First-principles data

## ZnSnO3 (zinc tin trioxide) (P4/mbm)
LDA results
volume: 11.3 Å³ per atom

## Ta2PdS6 (C2/m), +3% biaxial strain in the (100) plane
rVV10 results
volume: 20.8 Å³ per atom
experiment: unstrained Ta2PdS6 (C2/m): volume = 19.25 Å³/atom (diffraction)

## Nb3W6Ta2Mo (Immm)
HSE06 results
volume: 16.5 Å³ per atom

## Ag1 C1 O3 (R-3c), biaxial ε∥ = +1%, (0001) plane
r2SCAN results
volume: 11.4 Å³ per atom

## C1 Si1 Ti1 V1 (P-3m1), uniaxial strain ∥ [0001]: -1.6%
r²SCAN+rVV10 results
volume: 11.9 Å³ per atom

## Al1 V3 (P63/mmc)
HISS results
volume: 13.7 Å³ per atom

## Sr2PtAl (R3m), +2.4% biaxial strain in the (0001) plane
PET-OMat-S (machine-learned potential) results
volume: 36.4 Å³ per atom

## Pt7 V1 (Fm-3m), under an applied pressure of 2 GPa
PBEsol results
volume: 14.7 Å³ per atom

## Ag1 Pt5 (P4/mmm), biaxial ε∥ = -0.8%, (100) plane
MACE-MPA-0 (machine-learned potential) results
volume: 15.9 Å³ per atom

## Ti2HfMoC4 (C2/m), +1.5% biaxial strain in the (001) plane
HSE06 results
volume: 10.8 Å³ per atom

## PtAuPb2 (P-3m1)
r2SCAN results
volume: 24.1 Å³ per atom

## Mo2TiCrN4 (Imma)
SevenNet-l3i5 (machine-learned potential) results
volume: 9.7 Å³ per atom

## Pb2CdZnSe4 (Pm), at 1 GPa
PET-MAD-S 1.6 (machine-learned potential) results
volume: 30.3 Å³ per atom

## Hg2Mg2SeTe3 (P3m1)
r2SCAN results
volume: 33.2 Å³ per atom

## Ti1 Y1 Zr6 (P-6m2)
r2SCAN results
volume: 23.6 Å³ per atom

## Al2 C2 Mo1 (P-6m2)
r2SCAN results
volume: 11.8 Å³ per atom

## Co2 Mg1 Sn1 (P4/mmm)
N12-SX results
volume: 13.7 Å³ per atom

## wurtzite-stannite copper zinc silicon selenide, under an applied pressure of 1.5 GPa
r2SCAN results
volume: 20.7 Å³ per atom

## Ga2 Se1 Te1 (P-3m1), under an applied pressure of 8 GPa
LDA results
volume: 22.5 Å³ per atom

## Mo1 S1 Se3 W1 (Pm)
rev-vdW-DF2 results
volume: 19.9 Å³ per atom

## Al2 As5 Ga3 (Imm2)
SG4 results
volume: 22.6 Å³ per atom

## Ag1 Sb1 Se1 (Pnma), uniaxial strain ∥ [001]: -0.8%
SG4 results
volume: 28.3 Å³ per atom

## ZrSiS (zirconium silicon sulfide) (P4/nmm), biaxial ε∥ = -3%, (110) plane
PET-OMat-S+D3(BJ) (machine-learned potential) results
volume: 15.7 Å³ per atom
experiment: unstrained ZrSiS (P4/nmm): volume = 16.86 Å³/atom (diffraction)

## N (P63/mmc), -1% biaxial strain in the (0001) plane
r²SCAN+D3(BJ) results
remark: doubtful: two programs disagree under rev-vdW-DF2
volume: 19.8 Å³ per atom

## As4 Ga3 In3 P2 (P3m1)
PET-MAD-S 1.6 (machine-learned potential) results
volume: 24.7 Å³ per atom

## Ni4 Ti1 Zr3 (Pmmm)
PBEsol results
volume: 15.2 Å³ per atom

## As3 Hf1 Ni4 P1 Ti1 Zr1 (Pm), biaxial ε∥ = +2%, (001) plane
r2SCAN results
volume: 15.4 Å³ per atom

## Ca1 H1 Hg1 P1 (P63mc)
LDA results
volume: 17.7 Å³ per atom

## Au1 In1 Ni2 (Fm-3m)
PET-OMat-S (machine-learned potential) results
volume: 14.8 Å³ per atom

## Ca2La2Pd2CuAg (Cm)
PBEsol results
volume: 24.3 Å³ per atom

## Pb2RuBiO6 (Fm-3m)
r2SCAN results
volume: 14.8 Å³ per atom

## Fe8 Mn1 Ni3 (Pmmm), under an applied pressure of 10 GPa
r2SCAN results
volume: 11.1 Å³ per atom